Simulation summary

crystal, symmetry, system, lab value, theory, remark, result
ilmenite ZnSnO₃, -, "(0001) facet, 9.5 Å film", -, HSE06@PBE, -, electron affinity 4.72 eV
ordered Zr₀.₅Ti₀.₅N, Cmmm, "V_Zr[0] defect (site 1 of 2), 32-atom cell, from the pure elements", -, r²SCAN, doubtful, formation energy 2.70 eV
MnNbAs₂ (manganese niobium arsenide), P-3m1, -, -, PBEsol, -, density of states within about 0.2 eV of the Fermi level 0.770 states/eV per atom; mean Fermi velocity 3.135 10⁵ m/s; spin polarisation near the Fermi level -25.18 %; largest spin moment on one atom 2.796 μB
epsilon-InSe, -, -, "band gap = 1.31 eV (4 K, near-band-edge photoluminescence peak)", PBE+D3, -, theoretical band gap 0.26 eV